DFT results

| crystal | space group | theory | formation energy [eV/atom] | experiment |
|---|---|---|---|---|
| L10 FePt | No. 123 | revTPSS | -0.22 | formation enthalpy -45.9 kJ/mol, or -0.238 eV per atom (give or take 0.02) |